First-principles data

When MgSiN2 [R-3m] is calculated with MACE-MPA-0+D3(BJ) (machine-learned potential), the formation enthalpy is -1.15 eV atom⁻¹.
When wurtzite GaP [P63mc] (-1% biaxial strain in the (10-10) plane) is calculated with HSE06@PBE, the computed Eg^dir is 2.062 eV. As measured, GaP (P63mc) has a band gap of 2.19 eV (nanostructure, film, 10 K, photoluminescence excitation).